Task: estimate the DFT (r2SCAN) result for CaTiO3 (Cmcm).
Answer: directionally averaged high-frequency permittivity 5.64
As measured, CaTiO3 (Pnma) has an electronic permittivity of 6 (300 K).

Q: What does DFT (r2SCAN) give for MgCd3Te4 (Amm2, #38)?
A: The directionally averaged high-frequency permittivity is 6.70, the average static dielectric constant is 9.5, the mean polar optical phonon energy is 22 meV and the mean phonon energy is 14 meV.

Task: estimate the DFT (r2SCAN) result for YPtSb (F-43m, #216).
Answer: directionally averaged high-frequency permittivity 17.89

Q: What does DFT (r2SCAN) give for TeSe (P1, #1)?
A: The directionally averaged high-frequency permittivity is 18.40, the average static dielectric constant is 24.1, the mean polar optical phonon energy is 14 meV and the mean phonon energy is 13 meV.

Task: estimate the r2SCAN+rVV10 and r2SCAN result for TeO2 (Pmc21).
Answer: directionally averaged high-frequency permittivity 4.78
Experiment gives TeO2 (alpha, tetragonal paratellurite, P41212) an electronic permittivity of 5.38 (single crystal, along c, 300 K, FT-IR reflectance).

Q: What does DFT (r2SCAN) give for orthorhombic Sr2Si (Pnma)?
A: The directionally averaged high-frequency permittivity is 12.42.

Task: estimate the r2SCAN+rVV10 and r2SCAN result for Mg5TeSe4 (P3m1, #156).
Answer: directionally averaged high-frequency permittivity 4.43

Q: What does DFT (r2SCAN) give for SrMg2Ti2O7 (Imm2)?
A: The directionally averaged high-frequency permittivity is 4.57.

Q: What does r2SCAN+rVV10 and r2SCAN give for Sr2ZnSbAs (Cmc2_1, #36)?
A: The directionally averaged high-frequency permittivity is 10.14.

Task: estimate the DFT (r2SCAN) result for B-Nb2O5 (C2/c).
Answer: directionally averaged high-frequency permittivity 5.60, average static dielectric constant 34.4, mean polar optical phonon energy 89 meV and mean phonon energy 48 meV
When Nb2O5 (amorphous) is measured, the static permittivity is 41.4 (ac value).

Task: estimate the r2SCAN+rVV10 and r2SCAN result for CsLi2(NH2)3 (Cmcm, #63).
Answer: directionally averaged high-frequency permittivity 2.78

Q: What does DFT (r2SCAN) give for RbBC4N4 (I41/a) (remark: The slope is steeper than 3 meV/K, far beyond any that we have tested, so it's doubtful)?
A: The directionally averaged high-frequency permittivity is 2.20, the average static dielectric constant is 3.7, the mean polar optical phonon energy is 18 meV and the mean phonon energy is 73 meV.

Q: What does r2SCAN+rVV10 and r2SCAN give for Ge4SeS3 (Pm, #6)?
A: The directionally averaged high-frequency permittivity is 12.35.

Task: estimate the r2SCAN+rVV10 and r2SCAN result for Ag2HgGeTe3S (Cm, #8).
Answer: directionally averaged high-frequency permittivity 12.02

Task: estimate the DFT (r2SCAN) result for double half-Heusler Ti2Ni2InSb.
Answer: directionally averaged high-frequency permittivity 22.96

Q: What does DFT (r2SCAN) give for SrNbO2N (Ima2, #46)?
A: The directionally averaged high-frequency permittivity is 5.91.

Task: estimate the DFT (r2SCAN) result for MgZrPd2Sb2 (I-42d).
Answer: directionally averaged high-frequency permittivity 19.03

Task: estimate the DFT (r2SCAN) result for stannite-type Cu2MgSnS4.
Answer: directionally averaged high-frequency permittivity 7.72

Q: What does DFT (r2SCAN) give for orthorhombic Ca2Si (Pnma, #62)?
A: The directionally averaged high-frequency permittivity is 12.61.

Q: What does r2SCAN+rVV10 and r2SCAN give for MgIn2SnAs4 (I-42m, #121)?
A: The directionally averaged high-frequency permittivity is 10.97.

Q: What does DFT (r2SCAN) give for La3AsO6 (Cmc2_1, #36)?
A: The directionally averaged high-frequency permittivity is 4.03.

Task: estimate the DFT (r2SCAN) result for Ge(TeO3)2 (P2_1/c, #14).
Answer: directionally averaged high-frequency permittivity 3.70, average static dielectric constant 8.2, mean polar optical phonon energy 62 meV and mean phonon energy 48 meV

Q: What does DFT (r2SCAN) give for Au3SnP7 (P21/m)?
A: The directionally averaged high-frequency permittivity is 19.32.

Q: What does r2SCAN+rVV10 and r2SCAN give for Hg2TeO3 (Pma2, #28)?
A: The directionally averaged high-frequency permittivity is 4.98.

Task: estimate the r2SCAN+rVV10 and r2SCAN result for InGeSe (R-3m, #166).
Answer: directionally averaged high-frequency permittivity 9.54

Task: estimate the r2SCAN+rVV10 and r2SCAN result for AuScTe2 (P-421m).
Answer: directionally averaged high-frequency permittivity 16.38

Task: estimate the r2SCAN+rVV10 and r2SCAN result for Zn2Sn2Sb3P (C2).
Answer: directionally averaged high-frequency permittivity 15.91

Task: estimate the DFT (r2SCAN) result for Ba3GeO4 (Pmn2_1, #31).
Answer: directionally averaged high-frequency permittivity 4.15

Q: What does DFT (r2SCAN) give for BaZr(BO3)2 (R-3, #148)?
A: The directionally averaged high-frequency permittivity is 3.30, the average static dielectric constant is 13.4, the mean polar optical phonon energy is 56 meV and the mean phonon energy is 61 meV.
Measurements on BaZr(BO3)2 (phase not stated) find a static permittivity of 7 (ceramic, commercial LTCC product).

Q: What does DFT (r2SCAN) give for Ba3Sr4(BO3)3F5 (P63mc)?
A: The directionally averaged high-frequency permittivity is 2.85.

Task: estimate the r2SCAN+rVV10 and r2SCAN result for NH4In(HPO3)2 (P6_3mc, #186).
Answer: directionally averaged high-frequency permittivity 2.57

Q: What does r2SCAN+rVV10 and r2SCAN give for HgCdS2 (P-4m2, #115)?
A: The directionally averaged high-frequency permittivity is 7.36.